DFT results

Experiment gives V5O9 (P-1) a volume of 10.00 Å³/atom (diffraction).
Task: estimate the rVV10 result for Magnéli phase V5O9 [P-1].
Answer: mean atomic volume 10 Å³ per atom